First-principles data

Calculations on MgCd6S7 [R3m] with DFT-r2SCAN yield a hole eff. mass (directional harmonic avg.) of 0.488 m_0.
Calculations on Ba2BiTaO6 [Pmm2] (uniaxial [010] strain of -2%) with rSCAN (remark: doubtful) yield a hole eff. mass (directional harmonic avg.) of 1.093 m_0.
With DFT-PBEsol, we obtain for CsAgO [I4/mmm] (lattice parameters set to CsAuO values) a modulus of rigidity (Hill average) of 9.13 GPa, a Hill Young's modulus EH of 24.41 GPa, a c11 of 41.82 GPa, a c12 of 17.94 GPa and a c13 of 14.48 GPa.
Calculations on ordered MnIn0.5Al0.5 [P4/mmm] with DFT-PBEsol (remark: doubtful: the cells may differ in a second way, such as a distortion that only some of them made, so their differences needn't come from the stated change) yield a largest atomic spin magnetic moment of 2.486 Bohr magnetons.
Calculations on Ba2CaSe2F2 [P-4m2] with DFT-r2SCAN yield a calculated density of 4.496 g/cm^3, an average nearest-neighbor distance of 2.734 Å, a lattice constant a of 4.289 Å, a lattice parameter c of 10.25 Å and a mean Ca-site bond distance (CN = 4) of 2.862 Å.
With DFT-r2SCAN, we obtain for SrGe3Te4 [Pm] a hole eff. mass (directional harmonic avg.) of 0.239 m_0 and a median energy of optical transitions of 2.526 eV.
Calculations on Ti4NiAg [P4/mmm] (-1% (110) biaxial strain) with DFT-r2SCAN yield a lattice constant a of 2.973 Å, a lattice parameter c of 10.62 Å, a calculated density of 6.330 g/cm^3, an average nearest-neighbor distance of 2.686 Å, a minimum first-shell distance around Ti of 2.576 Å and a longest center-to-vertex distance in the Ti coordination polyhedron of 3.039 Å.
With MS1, we obtain for Zr3N [P6_322] (lattice parameters set to Zr3O values) (remark: doubtful: the average over energy may be far from the value at the Fermi level itself, and can even change the other way) a D(E) averaged from about 0.2 eV below to about 0.2 eV above EF of 0.610 states/eV per atom.
With DD-r2SCANH, we obtain for C11H17NO3 [P1] (+0.75% uniaxial strain along [001]) a computed Eg (direct) of 7.781 eV.
With DFT-PBEsol, we obtain for BaCaCdSb2 [Cmc21] (+3% uniaxial strain along [100]) a computed electronic band gap of 0.00 eV.
With DFT-r2SCAN, we obtain for Pb5SnS3Te3 [P3m1] (+2.4% uniaxial strain along [0001], other dimensions held) a hole eff. mass (directional harmonic avg.) of 0.505 m_0, a ΔE vs. the undeformed cell of 2.480 meV atom⁻¹ and a uniaxial stress (+ tensile, − compressive) of 1.008 GPa.
With WC, we obtain for AgBGeS4 [I-4] a hole eff. mass (directional harmonic avg.) of 1.823 m_0.
Calculations on CaCu2O3 [Pmmn] with DFT-r2SCAN yield an E_form of -1.56 eV atom⁻¹.
With MVS, we obtain for Co4PdAl5 [P4/mmm] a D(E) averaged from about 0.2 eV below to about 0.2 eV above EF of 0.367 states/eV per atom.
Calculations on C6H2F4 [P2_1/c] (at p = 4 GPa) with DD-RSH-CAM yield a computed electronic band gap of 6.73 eV.
With DFT-r2SCAN, we obtain for CoTi2Se4 [C2/m] a D(E) averaged from about 0.2 eV below to about 0.2 eV above EF of 0.472 states/eV per atom, a spin polarization around the Fermi energy of -63.86 % and a largest atomic spin magnetic moment of 1.930 Bohr magnetons.
Calculations on AgCd2InSe4 [Cm] with DFT-HSE06 yield a computed Eg (direct) of 0.741 eV.
With DFT (LDA), we obtain for Nb3Cu4 [I4/mmm] a computed electronic band gap of 0.00 eV.
In the lab, CaSc2O4 (Pnma) at ambient pressure shows a volume of 11.80 Å³/atom (diffraction). Calculations on CaSc2O4 [Pnma] (at p = 5 GPa) with PET-MAD-S 1.6 (machine-learned potential) yield a cell volume per atom of 11.4 Å³ per atom.
Calculations on Ga7P3As4 [R3m] with BLYP yield a computed Eg (direct) of 0.843 eV.
With EAM (force field), we obtain for Ti3Cu4 [I4/mmm] (-1.2% (001) biaxial strain) (remark: doubtful: it relaxed to a cell whose proportions differ from the given one's by over 8%) a ΔE vs. the undeformed cell of 0.891 meV atom⁻¹ and an avg. in-plane stress (+ = tension) of -0.810 GPa.
Calculations on NbRu5CuAl5 [I-4m2] with DFT-r2SCAN yield a calculated density of 8.074 g/cm^3, an average nearest-neighbor distance of 2.577 Å, a lattice constant a of 4.268 Å, a lattice parameter c of 17.99 Å and a mean Cu-site bond distance (CN = 14) of 2.773 Å.
With MACE-MPA-0 (machine-learned potential), we obtain for ZrIrGa5 [P4/mmm] ((001)-plane biaxial strain: +2%, cell clamped out of plane) a ΔE vs. the undeformed cell of 9.908 meV atom⁻¹ and an avg. in-plane stress (+ = tension) of 4.313 GPa.
With DFT-HSE06, we obtain for TlHgF3 [Pm-3m] (remark: doubtful: two programs disagree under PBEsol) a cell volume per atom of 19.1 Å³ per atom.